With GGA-PBEsol, we obtain for 2H-silver aluminate (+1.5% biaxial strain in the (11-20) plane) an average volume per atom of 11.2 Å³/atom. When unstrained AgAlO2 (P63/mmc) is measured, the volume is 11.09 Å³/atom (diffraction).
Calculations on Ga5Hf2Zn (space group Cmmm, No. 65) with HSE06 hybrid DFT yield an average volume per atom of 17.0 Å³/atom.
With r2SCAN meta-GGA, we obtain for β-HfMo2O8 (space group C2/c) (-2% biaxial strain in the (001) plane) an average volume per atom of 12.6 Å³/atom.
Calculations on MoS3SeTi (space group P3m1, No. 156) (+0.75% uniaxial strain along [11-20]) with GFN1-xTB (tight binding) (remark: doubtful: it relaxed to a cell whose proportions differ from the given one's by over 8%) yield an average volume per atom of 18.1 Å³/atom.
With vdW-DF3-opt2, we obtain for Cd2AsI (space group I-42d) an average volume per atom of 34.1 Å³/atom.
With optB86b-vdW, we obtain for Mg3Se4Zn (space group R-3m, No. 166) an average volume per atom of 20.1 Å³/atom.
Calculations on LiSrP (space group P-6m2) with PET-OMat-S (machine-learned potential) yield an average volume per atom of 22.6 Å³/atom.
Calculations on antiperovskite tetracobalt nitride (+1% uniaxial strain along [111]) with PET-OMat-S (machine-learned potential) yield an average volume per atom of 10.3 Å³/atom.